At the r2SCAN meta-GGA level, Pt2AuCu2Pd3 (C2/m) (under uniaxial strain of +1.2% in the [010] direction) shows a longest distance from Pd to its first shell of neighbours of 2.760 Å and a mean transverse strain of -0.467 %.
At the r²SCAN+rVV10 level, CdTeMoO6 (P-42_1m) shows a volume of 13.8 Å³/atom. When it is measured, the volume is 14.07 Å³/atom (293 K, diffraction).
At the optB86b-vdW level, Mn5Ir (Cmmm) shows a density of states within about 0.4 eV of the Fermi level of 1.187 states/eV per atom and a largest spin moment on one atom of 3.102 μB.
At the DFT (PBEsol) level, Mn5Ga (Cmmm) ((001)-plane biaxial strain: +1%) shows a longest distance from Ga to its first shell of neighbours of 2.978 Å and a strain normal to the (001) plane of -0.831 %.
At the DFT (PBEsol) level, MnAlBSnO6 (R3) (remark: doubtful) shows a theoretical band gap of 0.31 eV.
According to r²SCAN+rVV10, B2 IrAl (Pm-3m) (+0.75% biaxial strain in the (111) plane) has an energy relative to the unstrained cell of 2.306 meV/atom and a mean in-plane stress, positive in tension of 3.670 GPa.
According to r2SCAN meta-GGA, C3H6N8 (P-1) (at 0.5 GPa) (remark: doubtful) has a mean electron effective mass of 4.05 m_e.
According to HSE06 hybrid DFT, Ti6IrS2 (P-62m) has a theoretical band gap of 0.00 eV.